When BaCuPSe<sub>4</sub> (I-4) is calculated with PBEsol+D3(BJ), the E<sub>f</sub> is -0.59 eV atom⁻¹. When Cr<sub>2</sub>TiVN<sub>4</sub> (Cm) is calculated with DFT (r2SCAN) (remark: doubtful), the E<sub>f</sub> is -1.22 eV atom⁻¹. We ran PET-OMat-S (machine-learned potential) on Au<sub>2</sub>ZnSiS<sub>3</sub>Se (Cm) and found that its atomic volume is 23.7 Å³/atom. When Hf3C2 (P4/mbm) is calculated with PET-OMat-S (machine-learned potential), the atomic volume is 13.6 Å³/atom. We ran hybrid DFT (HSE06) on CdHgZn<sub>2</sub>S<sub>4</sub> (I-42m) and found that its cell parameter a is 5.631 Å, its lattice parameter c is 11.46 Å, its density ρ is 5.229 g cm⁻³, its nearest-neighbor distance averaged over all atoms is 2.412 Å, its shortest center-to-vertex distance in the S coordination polyhedron is 2.369 Å and its maximum first-shell bond length around sulfur is 2.550 Å. We ran SevenNet-l3i5 (machine-learned potential) on Au<sub>4</sub>Cu<sub>3</sub> (Immm) (remark: without LO-TO splitting) and found that its maximum zone-center phonon frequency (no LO-TO splitting) is 168 cm⁻¹. We ran PET-OMat-S+D3(BJ) (machine-learned potential) on Bi<sub>5</sub>SbS<sub>4</sub>Te<sub>5</sub> (P3m1) (+2% biaxial strain parallel to (0001), zero out-of-plane strain) and found that its E(ε) − E(0) is 7.424 meV per atom and its mean in-plane stress (negative in compression) is 1.895 GPa. We ran GLLB-SC on CsSrCO<sub>3</sub>F (P-6m2) (-3% isotropic strain within the (11-20) plane) and found that its average electron effective mass is 0.55 m_0. We ran DFT (LDA) on rhombohedral graphite (carbon) (R-3m) and found that its atomic volume is 8.4 Å³/atom. In experiments on it, the volume is 8.74 Å³/atom (diffraction). When MnAu<sub>5</sub>Al (P4/mmm) is calculated with TM, the magnetic moment per atom is 0.00 μB per atom. When WCu7 (Fm-3m) is calculated with hybrid DFT (HSE06), the atomic volume is 12.6 Å³/atom. We ran SevenNet-0 (machine-learned potential) on Pb₆Zn₂TeSSe₆ (I4mm) (remark: without LO-TO splitting) and found that its maximum zone-center phonon frequency (no LO-TO splitting) is 212 cm⁻¹. When copper(II) metasilicate (Pmma) (-2.4% biaxial strain parallel to (001), zero out-of-plane strain) is calculated with PBEsol+D3(BJ) (remark: not the ground state), the magnetic moment per atom is 0.20 μB per atom. When LiHTe (Pmc21) is calculated with DFT-PBEsol, the hole effective mass (harmonic mean over directions) is 0.570 m_0. When BaIr<sub>2</sub>BAs (I4mm) (strained +1.8% in shear between [110] and [001]) is calculated with hybrid DFT (HSE06), the near-Fermi-level density of states (DOS, window half-width ≈ 0.2 eV) is 0.213 states/eV per atom. When Y<sub>3</sub>InTe<sub>6</sub> (R3m) (lattice parameters set to Bi<sub>3</sub>InTe<sub>6</sub> values) is calculated with r2SCAN+D3(BJ), the theoretical E<sub>g</sub> (direct) is 1.219 eV. We ran DFT (r2SCAN) on Ba<sub>2</sub>MnP<sub>2</sub>O<sub>8</sub> (C2/m) (-1.6% isotropic strain within the (001) plane) (remark: doubtful) and found that its hole effective mass (harmonic mean over directions) is 1.991 m_0. We ran DFT-PBEsol on silicon dioxide (P2<sub>1</sub>) and found that its cell parameter a is 4.984 Å, its lattice constant b is 8.309 Å, its lattice parameter c is 5.068 Å, its density ρ is 2.183 g cm⁻³, its nearest-neighbor distance averaged over all atoms is 1.611 Å and its interaxial angle β in the conventional cell is 119.4 °. Experimentally, SiO2 (hexagonal quartz-like) has a density of 2.65 g/cm³. We ran HSE12s on MnFe2Ni (P4/mmm) (+1.6% biaxial strain in the (001) plane) and found that its near-Fermi-level density of states (DOS, window half-width ≈ 0.2 eV) is 0.335 states/eV per atom, its spin polarisation in the vicinity of the Fermi level is -48.37 % and its highest spin moment of any atom is 3.640 μ_B. When Bi<sub>2</sub>OS<sub>2</sub> (P4/nmm) is calculated with vdW-DF-C09, the bulk modulus is 70 GPa. We ran hybrid DFT (HSE06) on NaSrHgBi (F-43m) and found that its atomic volume is 31.1 Å³/atom. When ScAs<sub>3</sub>Se<sub>4</sub>Te<sub>2</sub> (Cm) is calculated with PET-OMat-S+D3(BJ) (machine-learned potential) (remark: without LO-TO splitting), the maximum zone-center phonon frequency (no LO-TO splitting) is 263 cm⁻¹. We ran hybrid DFT (HSE06) on MnCuCo4Sn2 (P4/mmm) (+1.5% biaxial strain in the (001) plane) (remark: doubtful: it relaxed to a cell whose proportions differ from the given one's by over 8%) and found that its near-Fermi-level density of states (DOS, window half-width ≈ 0.4 eV) is 0.306 states/eV per atom, its spin polarisation in the vicinity of the Fermi level is -27.70 %, its highest spin moment of any atom is 4.082 μ_B, its E(ε) − E(0) is 1.969 meV per atom and its mean in-plane stress (negative in compression) is 1.791 GPa. When FeBi<sub>3</sub>O<sub>7</sub> (C222<sub>1</sub>) is calculated with AM05 (remark: not the ground state), the magnetic moment per atom is 0.27 μB per atom.